Simulation summary

With DFT (r2SCAN), we obtain for hexagonal InAsS2 [P-6m2] (remark: doubtful: it includes the strain energy of another functional's geometry) a heat of formation of 0.08 eV/atom. Calculations on cubic LaFe2 [Fd-3m] (NM calculation) with DFT (LDA) (remark: doubtful: it includes the strain energy of another functional's geometry) yield an E − E_FM (reference started ferromagnetic) of 124.9 meV per Fe atom. With SevenNet-l3i5 (machine-learned potential), we obtain for tetragonal Ag3CuNi2Sn2 [P-4m2] (uniaxially strained by +1.6% along [100]) a cell volume per atom of 16.3 Å³/atom. Calculations on an isolated sheet of PbGeSe2Te with hybrid DFT (HSE06) yield a theoretical energy band gap of 0.00 eV. With revPBE+D3(BJ), we obtain for SnO [Pmn21] (+1% uniaxial strain along [001]) (remark: doubtful: it relaxed to a cell whose proportions differ from the given one's by over 8%) an effective mass of electrons of 0.28 m0. Calculations on rhombohedral ordered Ga0.75Al0.25As [R3m] (uniaxially strained by +1% along [1-100]) with DFT (PBEsol) yield a theoretical energy band gap of 0.56 eV. Experiment gives Ga0.75Al0.25As (alloy, F-43m) a band gap of 1.81 eV (film, 300 K, direct, reflectivity). With DFT (PBEsol), we obtain for trigonal IrAl [P3m1] (-3% biaxial strain in (0001), no Poisson relaxation) a theoretical energy band gap of 0.00 eV. Calculations on tetragonal Ta2O5 [I4/mmm] (6 GPa) with SevenNet-l3i5 (machine-learned potential) yield a cell volume per atom of 18.5 Å³/atom. As measured, Ta2O5 (Pmmm) at ambient pressure has a volume of 12.73 Å³/atom (diffraction). Calculations on La3AlC [Pm-3m] with PBE+D3(BJ) yield a density of states N(E) averaged over approximately E_F ± 0.2 eV of 0.725 states/eV per atom. Calculations on PbSiAs2 [R3m] (+0.75% biaxial strain in the (0001) plane) with MACE-MPA-0+D3(BJ) (machine-learned potential) (remark: without LO-TO splitting) yield a top zone-centre optical mode of 375 1/cm. With DFT (PBE), we obtain for hexagonal Zr2AgC [P63/mmc] a density of states N(E) averaged over approximately E_F ± 0.2 eV of 0.818 states/eV per atom. Calculations on antifluorite Mg2Ge with DFT (PBEsol) yield a B_0 of 53 GPa. In experiments on it, the bulk modulus is 54.6 GPa (Voigt average from measured stiffnesses). Calculations on orthorhombic Zr2HfO6 [Immm] with DFT (PBE) (remark: doubtful: it includes the strain energy of another functional's geometry) yield a heat of formation of -3.42 eV/atom. With DFT (PBE), we obtain for hexagonal ordered Ba0.5Sr0.5MnO3 [P-6m2] (opposite spins on successive (0001) layers) a cell volume per atom of 13.3 Å³/atom. With DFT (PBEsol), we obtain for monoclinic TaNb5N6 [Cm] (+3% biaxial strain in (001), no Poisson relaxation) a density of states N(E) averaged over approximately E_F ± 0.4 eV of 0.225 states/eV per atom. With DFT (LDA), we obtain for tetragonal SnPbGe2 [P-4m2] (uniaxially strained by +0.75% along [100]) a cell volume per atom of 28.4 Å³/atom. Calculations on orthorhombic Mo3ReSe8 [Pmm2] with GFN1-xTB (tight binding) (remark: doubtful: it relaxed to a cell whose proportions differ from the given one's by over 8%) yield a cell volume per atom of 19.8 Å³/atom. Calculations on tetragonal Sr2ScTaO6 [P4/mmm] with PW91 yield a heat of formation of -3.30 eV/atom. Calculations on an isolated sheet of BiSBr (in-plane ε_xx = ε_yy = +1.5%) with HSEsol yield an E_vac − E_VBM of 7.30 eV. Calculations on trigonal Li3Ag3PAs [P3m1] with DFT (PBEsol) yield a length of lattice vector a of 4.387 Å, a cell length c of 7.816 Å, a D_calc of 5.740 g cm⁻³ and an average nearest-neighbor distance of 2.567 Å. With LAK, we obtain for wurtzite AlN (10 GPa) a B_0 of 246 GPa. In experiments on AlN (P63mc) at ambient pressure, the bulk modulus is 200 GPa (polycrystal, ultrasonic). With DFT (PBEsol), we obtain for cubic Fe4Co3Pt [Im-3m] a net spin moment of 2.10 μB/atom. With MS2, we obtain for monoclinic YScSi2O7 [C2] a theoretical energy band gap of 5.14 eV. Calculations on monoclinic ordered Ge0.5Si2.5N4 [Pm] (uniaxially strained by -3% along [010]) with DFT (PBE) yield an effective mass of electrons of 0.74 m0. Calculations on hexagonal LaBr3 [P63/m] with PET-MAD-S 1.6 (machine-learned potential) yield a lowest zone-centre optic mode frequency (negative when imaginary) of 74.52 1/cm. With DFT (PBE), we obtain for trigonal Se [P3121] (remark: doubtful: it relaxed to a cell whose proportions differ from the given one's by over 8%) a cell volume per atom of 28.2 Å³/atom. In the lab, it shows a volume of 26.10 Å³/atom (diffraction). With hybrid DFT (HSE06), we obtain for rhombohedral ordered Si0.5Ge0.5 [R3m] (+1% biaxial strain in (11-20), no Poisson relaxation) a theoretical minimum vertical band gap of 1.324 eV. With AM05, we obtain for TaCoCr [P3m1] (remark: doubtful: it includes the strain energy of another functional's geometry) a heat of formation of 0.24 eV/atom. Calculations on MgO [Fm-3m] (+2% uniaxial strain along [111]) with PET-MAD-S 1.6 (machine-learned potential) yield a total energy per atom referenced to zero strain of 4.177 meV per atom and a uniaxial stress (tension positive) of 7.136 GPa. Calculations on Na2Cd3Te4 [P-43m] (at 0.5 GPa) with rSCAN yield a theoretical energy band gap of 1.35 eV. With GW (G₀W₀@PBE), we obtain for orthorhombic GeTiO4 [Cmmm] a theoretical minimum vertical band gap of 2.883 eV. Calculations on trigonal Al3PAs2 [P3m1] with GFN1-xTB (tight binding) yield a stiffness matrix element C44 of 26.40 GPa.